Calculated properties

ordered NaLiSe0.5Te0.5 in P4mm was studied in PET-OMat-S (machine-learned potential), where its elastic modulus C44 equals 17.36 GPa, its ν (Hill average) equals 0.235, its vL (polycrystal) equals 3.869 km s⁻¹, its transverse elastic wave velocity in the polycrystal equals 2.278 km s⁻¹ and its ΘD (elastic) equals 264.9 K.
TaRu2Co3 in P3m1 was studied in MACE-MPA-0 (machine-learned potential), where its elastic modulus C44 equals 52.37 GPa.
HfZrC2 in P4/mmm (on the lattice of HfTiC2) was studied in PET-MAD-S 1.6 (machine-learned potential), where its elastic modulus C44 equals 170.8 GPa, its ν (Hill average) equals 0.234, its vL (polycrystal) equals 7.582 km s⁻¹, its transverse elastic wave velocity in the polycrystal equals 4.466 km s⁻¹ and its ΘD (elastic) equals 654.1 K.
Within PET-MAD-S 1.6 (machine-learned potential), In5BN6 in P31m is found to have an elastic modulus C44 of 67.68 GPa, a ν (Hill average) of 0.312, a vL (polycrystal) of 6.152 km s⁻¹, a transverse elastic wave velocity in the polycrystal of 3.215 km s⁻¹ and a ΘD (elastic) of 450.9 K.
Within PBE+D3(BJ), HgZnSeTe in R3m (remark: doubtful) is found to have an elastic modulus C44 of 13.04 GPa, a ν (Hill average) of 0.374, a vL (polycrystal) of 3.065 km s⁻¹, a transverse elastic wave velocity in the polycrystal of 1.375 km s⁻¹ and a ΘD (elastic) of 150.2 K.
Within MACE-MPA-0+D3(BJ) (machine-learned potential), ordered ZrS0.5Se1.5 in P3m1 (same cell size and shape as Sn2SSe3) is found to have an elastic modulus C44 of 8.07 GPa.
Within PET-OMat-S (machine-learned potential), Hf2Nb2TiC5 in I4mm is found to have an elastic modulus C44 of 157.1 GPa, a ν (Hill average) of 0.215, a vL (polycrystal) of 7.264 km s⁻¹, a transverse elastic wave velocity in the polycrystal of 4.376 km s⁻¹ and a ΘD (elastic) of 635.8 K.
Within PET-OMat-S (machine-learned potential), Al3NPAs in P3m1 is found to have an elastic modulus C44 of 38.91 GPa.
Within PET-OMAD-S (machine-learned potential), YSc2N3 in P-3m1 is found to have an elastic modulus C44 of 148.8 GPa.
Within SevenNet-l3i5 (machine-learned potential), ordered MgS0.2Te0.8 in R3m is found to have an elastic modulus C44 of 11.43 GPa, a ν (Hill average) of 0.324, a vL (polycrystal) of 3.844 km s⁻¹, a transverse elastic wave velocity in the polycrystal of 1.960 km s⁻¹ and a ΘD (elastic) of 205.9 K.
When W (Im-3m) is measured, the C44 is 152 GPa (cubic, single crystal), the Poisson's ratio is 0.28 (bcc), the longitudinal speed of sound is 5.41 km/s (bulk (plate) velocity, drawn), the transverse speed of sound is 2887 m/s (293 K) and the Debye temperature is 310 K (3-layer polytype, calorimetric, fitted where Cm = half of 3R). Within r2SCAN meta-GGA, bcc W is found to have an elastic modulus C44 of 147.1 GPa, a ν (Hill average) of 0.294, a vL (polycrystal) of 5.290 km s⁻¹, a transverse elastic wave velocity in the polycrystal of 2.860 km s⁻¹ and a ΘD (elastic) of 379.4 K.
ordered Ga0.2Al0.8P in R3m was studied in GFN1-xTB (tight binding), where its elastic modulus C44 equals 33.65 GPa, its ν (Hill average) equals 0.265, its Vickers hardness HV from an empirical formula equals 5.766 GPa, its vL (polycrystal) equals 6.843 km s⁻¹, its transverse elastic wave velocity in the polycrystal equals 3.868 km s⁻¹ and its ΘD (elastic) equals 459.7 K.
ordered Mg0.2Cd0.2Zn0.6S in R3m was studied in MACE-MPA-0+D3(BJ) (machine-learned potential), where its elastic modulus C44 equals 18.14 GPa.
PtCoSe2 in R-3m was studied in PET-OMAD-S (machine-learned potential), where its elastic modulus C44 equals 28.23 GPa and its ν (Hill average) equals 0.405.
RbLiCuBr4 in I-4m2 was studied in PET-OMat-S (machine-learned potential), where its elastic modulus C44 equals 4.06 GPa, its ν (Hill average) equals 0.307, its vL (polycrystal) equals 2.515 km s⁻¹, its transverse elastic wave velocity in the polycrystal equals 1.327 km s⁻¹ and its ΘD (elastic) equals 133.1 K.
Within DFT (PBE), LiIrIn2 in Fm-3m is found to have an elastic modulus C44 of 68.15 GPa, a ν (Hill average) of 0.332, a vL (polycrystal) of 3.906 km s⁻¹, a transverse elastic wave velocity in the polycrystal of 1.958 km s⁻¹ and a ΘD (elastic) of 252.5 K.
Within PET-OMAD-S (machine-learned potential), GaIn2N3 in P-3m1 (on the lattice of AlIn2N3) is found to have an elastic modulus C44 of 111.6 GPa, a ν (Hill average) of 0.276, a vL (polycrystal) of 6.509 km s⁻¹, a transverse elastic wave velocity in the polycrystal of 3.624 km s⁻¹ and a ΘD (elastic) of 538.2 K.
As measured, unstrained ZrB2 (P6/mmm) has a C44 of 247.5 GPa (single crystal, 300 K), a Poisson's ratio of 0.14 (298 K) and a Debye temperature of 585 K (calorimetric, low temperature, acoustic modes only convention, low-temperature heat capacity). ZrB2 in P6/mmm (same cell size and shape as TaB2) was studied in PET-OMat-S (machine-learned potential), where its elastic modulus C44 equals 361.7 GPa, its ν (Hill average) equals 0.173, its vL (polycrystal) equals 10.49 km s⁻¹, its transverse elastic wave velocity in the polycrystal equals 6.595 km s⁻¹ and its ΘD (elastic) equals 1031 K.
Within MACE-MPA-0 (machine-learned potential), MnCo4 in R-3m is found to have an elastic modulus C44 of 74.18 GPa, a ν (Hill average) of 0.269, a vL (polycrystal) of 5.548 km s⁻¹, a transverse elastic wave velocity in the polycrystal of 3.119 km s⁻¹ and a ΘD (elastic) of 466.9 K.
Within Stillinger-Weber (force field), HgCd3S2Se2 in P3m1 is found to have an elastic modulus C44 of 29.07 GPa, a ν (Hill average) of 0.271, a vL (polycrystal) of 4.107 km s⁻¹, a transverse elastic wave velocity in the polycrystal of 2.302 km s⁻¹ and a ΘD (elastic) of 256.5 K.
Within SevenNet-l3i5 (machine-learned potential), GeSi11 in P3m1 (same cell size and shape as SnSi11) is found to have an elastic modulus C44 of 42.66 GPa, a ν (Hill average) of 0.239, a vL (polycrystal) of 7.448 km s⁻¹, a transverse elastic wave velocity in the polycrystal of 4.364 km s⁻¹ and a ΘD (elastic) of 517.8 K.
Zr2Ta in P3m1 was studied in EAM (force field), where its elastic modulus C44 equals 37.04 GPa.
Ti2HfTa2Si5 in R3m was studied in PET-OMAD-S (machine-learned potential), where its elastic modulus C44 equals 97.69 GPa.
Experimentally, YSn3 (Pm-3m) has a Debye temperature of 210 K (calorimetric). Within r2SCAN meta-GGA, AuCu3-type YSn3 in Pm-3m is found to have an elastic modulus C44 of 28.70 GPa, a ν (Hill average) of 0.371, a vL (polycrystal) of 3.483 km s⁻¹, a transverse elastic wave velocity in the polycrystal of 1.579 km s⁻¹ and a ΘD (elastic) of 179.2 K.